Computed values

With r2SCAN meta-GGA, we obtain for Sr$_4$As$_2$ClBr [P2/m] an atomic volume of 32.3 Å³ per atom. Calculations on Cs2K2OI2 [I4/mmm] with MACE-MPA-0 (machine-learned potential) yield an atomic volume of 41.2 Å³ per atom. Calculations on RbAlC2O6 [R-3] with SevenNet-0 (machine-learned potential) yield an atomic volume of 12.8 Å³ per atom. With MACE-MPA-0 (machine-learned potential), we obtain for TiLuSi [P4/nmm] an atomic volume of 19.3 Å³ per atom. Experiment gives HI (C2/c) at ambient pressure a volume of 28.91 Å³/atom (diffraction). Calculations on HI [Cmc21] (at 1 GPa) with HSE06+D3 yield an atomic volume of 26.8 Å³ per atom. With r²SCAN+SOC, we obtain for BeCd3SeTe3 [Cm] an atomic volume of 30.2 Å³ per atom. Calculations on Ir$_3$CoNb$_2$ [R$\bar{3}$m] with HSE06 hybrid DFT (remark: doubtful: the cell isn't fully relaxed) yield an atomic volume of 15.2 Å³ per atom. With PET-OMAD-S (machine-learned potential), we obtain for Sb$_2$AlNAs$_2$ [P3m1] an atomic volume of 23.3 Å³ per atom. Experiment gives unstrained Pd2Ta (Immm) a volume of 15.36 Å³/atom (diffraction). With r²SCAN+rVV10, we obtain for Pd$_2$Ta [Immm] (biaxially strained by -0.75% in the (100) plane) an atomic volume of 15.3 Å³ per atom. With DFT (PBEsol), we obtain for CrIn$_2$N$_3$ [C2/m] an atomic volume of 11.4 Å³ per atom. With HSE06 hybrid DFT, we obtain for MoPb$_3$O$_6$ [R$\bar{3}$] an atomic volume of 16.5 Å³ per atom. With DFT (PBEsol), we obtain for Sr$_4$N$_2$BrI [R$\bar{3}$m] an atomic volume of 24.9 Å³ per atom.